Benchmark for monoclinic Ce3Al

Volume
- measured: 28.43 Å³/atom (diffraction)
- calculated, r²SCAN: 26.36 Å³/atom